Simulation summary

PBE gives Zr3Sn in Fm-3m a maximum magnetic moment on an individual atom of 0.38 μB, a net magnetization of 0.11 T, a magnitude of the spin polarisation of the Fermi-level density of states of 23 % and a ferromagnetic stabilization energy relative to the lowest competing magnetic order of 11 meV per magnetic atom.

r2SCAN+rVV10 gives Ag7CuI5Br3 in R3m a cell volume per atom of 31.6 Å3/atom.

Measurements on PdH (Fm-3m) find a volume of 8.52 Å³/atom (diffraction). r2SCAN gives PdH in Fm-3m a cell volume per atom of 8.7 Å3/atom.

r2SCAN predicts that B3 beryllium selenide has a magnetic moment of 0.00 μ_B/atom.